Computed values

formula	symmetry	case	functional	remark	atomic volume [A^3/atom]	observed
C12H12N2Te2	P-1	+1.2% uniaxial strain along [001]	rVV10	-	11.3	unstrained C12H12N2Te2 (P-1): volume = 11.63 Å³/atom (93 K, diffraction)
zircon-type LuVO4	I41/amd	-0.5% uniaxial strain along [110]	r²SCAN	-	12.8	unstrained LuVO4 (I41/amd): volume = 12.80 Å³/atom (298 K, diffraction)
Ni<sub>6</sub>Pt<sub>2</sub>LaCaB<sub>2</sub>	P6/mmm	-	WC	-	13.3	-
NiAs-type ScTe	P63/mmc	-	SevenNet-0 (machine-learned potential)	-	25.6	-
α-tetrathiafulvalene (C<sub>6</sub>H<sub>4</sub>S<sub>4</sub>)	-	at 2 GPa	rVV10	-	12.3	C6H4S4 (P21/c) at ambient pressure: volume = 13.85 Å³/atom (98 K, diffraction)
Al<sub>2</sub>GaBSb<sub>4</sub>	Imm2	-	GGA-PBEsol	-	25.8	-
Ga<sub>3</sub>InBP<sub>5</sub>	R3m	-1.5% biaxial strain in the (11-20) plane	r²SCAN	-	19.2	-
delta-Al<sub>3</sub>Pd<sub>2</sub>	-	-1% uniaxial strain along [1-100]	CHGNet 0.3.0 (machine-learned potential)	-	16.3	-
Na2AlH5	P4/mmm	-	LDA	-	11.3	-
Sr4As2ClBr	P-1	P-1 order	GGA-PBEsol	doubtful: it relaxed to a cell whose proportions differ from the given one's by over 8%	31.2	-
cation-ordered rock-salt trilithium niobate	-	-	r2SCAN+SOC	-	9.2	volume = 9.30 Å³/atom (295 K, diffraction)
CrLaCl<sub>2</sub>F<sub>4</sub>	I4/mmm	spins alternating (101) planes	GGA-PBEsol	-	22.4	-
yttrium diselenide	Immm	-	r²SCAN	-	25.8	-
Ni<sub>4</sub>Pt<sub>2</sub>FeMn	P-4m2	-	r²SCAN	-	12.5	-
Bi<sub>3</sub>PtNi	P2<sub>1</sub>/m	-	GGA-PBEsol	-	22.8	-
Mo<sub>3</sub>V	Fm-3m	at 7.5 GPa	SevenNet-0 (machine-learned potential)	-	14.8	-
Ti<sub>3</sub>Sr<sub>4</sub>O<sub>10</sub>	I4/mmm	at 12 GPa	rigid-ion Morse (force field)	-	12.0	-
CoTa	Cmcm	-	r²SCAN	-	14.1	-
V6WMn	Cmmm	-	GGA-PBEsol	-	12.9	-
CoRh<sub>8</sub>	I4/mmm	at 4 GPa	GGA-PBEsol	-	13.1	-
XeC<sub>2</sub>O<sub>4</sub>F<sub>2</sub>	C2/m	at 1 GPa	PET-OMat-S+D3(BJ) (machine-learned potential)	-	16.8	-
CoGe2	P42/mnm	+3% biaxial strain in the (001) plane	HSEsol+SOC	-	16.2	-
Ni<sub>4</sub>Zr<sub>3</sub>Ge<sub>2</sub>Si<sub>2</sub>	Immm	+1% biaxial strain in the (010) plane	GGA-PBEsol	-	14.5	-
FeS3U	Cmcm, no. 63	under uniaxial strain of +2.4% in the [001] direction	LDA	-	15.5	-